First-principles data

Zn₂CaP₂ (space group P-3m1), under 10 GPa | GGA-PBEsol | a-axis length 3.863 Å | unit cell dimension c 6.443 Å | crystal density 4.641 g/cm3 | average distance from each atom to its closest neighbor 2.428 Å | smallest first-neighbour distance of calcium 2.774 Å | maximum distance from Ca to its first-shell neighbors 2.774 Å; vs experiment: Zn2CaP2 (P-3m1) at ambient pressure: a = 4.038, c = 6.836 Å (diffraction)